Calculated properties

crystal; symmetry; case; method; remark; result; experiment
witherite (BaCO3); Pnma; holes; r2SCAN + SOC; -; "thermopower at 600 K for a doping level of 1e+18 cm⁻³ 781 μV/K; thermopower at 600 K for a doping level of 1e+19 cm⁻³ 583 μV/K; thermopower at 600 K for a doping level of 1e+20 cm⁻³ 385 μV/K; thermopower at 600 K for a doping level of 1e+21 cm⁻³ 187 μV/K"; -
MnTiVSe4; Cm; at 600 K; r2SCAN; -; "phonon thermal conductivity along the a axis 1.1 W/mK; phonon thermal conductivity along b 2.0 W/mK; lattice thermal conductivity along the c axis 1.5 W/mK"; -
CsNdO2; P6_3/mmc; T/K = 600; r2SCAN; -; "phonon thermal conductivity along the a axis 2.9 W/mK; phonon thermal conductivity along b 2.9 W/mK; lattice thermal conductivity along the c axis 1.9 W/mK"; -
Ba4Zr3TiO12; P4/mmm; holes; r2SCAN + SOC; -; "thermopower at 300 K for a doping level of 1e+18 cm⁻³ 743 μV/K; thermopower at 300 K for a doping level of 1e+19 cm⁻³ 545 μV/K; thermopower at 300 K for a doping level of 1e+20 cm⁻³ 347 μV/K; thermopower at 300 K for a doping level of 1e+21 cm⁻³ 154 μV/K"; -
ordered Mg0.5Zn0.5S; P-4m2; -; r2SCAN; signs depend on the cell's orientation; "EO coefficient r13 0.94 pm/V; EO coefficient r51 0.70 pm/V"; -
Sr2TeF2; I4/mmm; T/K = 600; r2SCAN; -; "cubic anharmonic force as a percentage of the harmonic force at classical thermal displacements 27; percentage of the inverse lifetime of heat-carrying phonons due to four-phonon collisions 18; Wigner coherence term as a percentage of total κL 8"; -
Gd3GaO6; Cmc2_1; -; r2SCAN; -; "average linear thermal expansion coefficient at 300 K 8.2 ppm/°C; mean coefficient of linear thermal expansion from 300 to 1000 K 9.3 ppm/°C; fully quasi-harmonic thermal expansion coefficient at 300 K 8.5 ppm/°C; mean Gruneisen coefficient γ(300 K) 1.45; (∂P/∂T)_V at 300 K 3.5 MPa/K; zero-point volume expansion 0.61 % of volume"; linear thermal expansion coefficient = 9.76 10⁻⁶/K (polycrystal, 298 to 1273 K, high-temperature X-ray diffraction)
spinel Co3O4; -; T/K = 300; r2SCAN+U; -; "frequency ω at which the normalized cumulative κL reaches 50% 99 cm^-1; frequency ω at which the normalized cumulative κL reaches 90% 260 cm^-1"; -